DFT results

| Crystal | Symmetry | experimental value | Theory | Result |
|---|---|---|---|---|
| SiCl3 | C2/m | - | r²SCAN+D4 | average volume per atom 29.1 Å³ per atom |
| BaZn2Sb2 | P-3m1 | - | r2SCAN meta-GGA | ρ 5.84 g/cc; ΔE vs. competing phases 42 meV per atom; E_coh 2.64 eV atom⁻¹ |
| NaZnBO3 | C2/c | - | HSE06 hybrid DFT | computed E_gap 4.83 eV |
| CsSbS2 | P21/c | volume 32.64 Å³/atom (diffraction) | r²SCAN+rVV10 | average volume per atom 32.1 Å³ per atom |
| AlRuO4 | I41md | - | r²SCAN+rVV10 | ρ 5.47 g/cc; ΔE vs. competing phases -11 meV per atom; E_coh 5.68 eV atom⁻¹ |
| Cs3NaS | P63/mmc | - | GGA-PBE | computed minimum direct band gap 0.71 eV |
| SrSn2P2 | R-3m | - | HSE06 hybrid DFT | computed minimum direct band gap 0.21 eV |
| Mn2NiAl2 | I4/mmm | - | r2SCAN meta-GGA | magnetic moment per atom 0.00 Bohr magnetons per atom |
| TlHg5Br11 | C2/m | - | r²SCAN+rVV10 | average volume per atom 31.1 Å³ per atom |
| anatase HfO2 | I41/amd | HfO2 (phase not stated): smallest direct gap 5.9 eV | HSE06 hybrid DFT | computed minimum direct band gap 6.39 eV |
| LiTcO3 | R3c | - | r2SCAN meta-GGA | formation energy -1.81 eV atom⁻¹ |
| SrCo2As2 | I4/mmm | - | r2SCAN meta-GGA | ρ 6.47 g/cc; ΔE vs. competing phases -9 meV per atom; E_coh 4.01 eV atom⁻¹; N(EF) 0.51 per eV per atom |
| TlCuF4 | I4/mcm | - | r2SCAN meta-GGA | ρ 6.63 g/cc; ΔE vs. competing phases 117 meV per atom; E_coh 3.39 eV atom⁻¹ |
| LTT Pr2NiO4 | - | - | r²SCAN+U | ρ 7.17 g/cc; ΔE vs. competing phases 11 meV per atom |
| K2Na2SiSe4 | P-4 | - | r²SCAN+rVV10 | average volume per atom 28.4 Å³ per atom |
| CeRe4Al2 | Cmmm | - | GGA-PBE | formation energy -0.15 eV atom⁻¹ |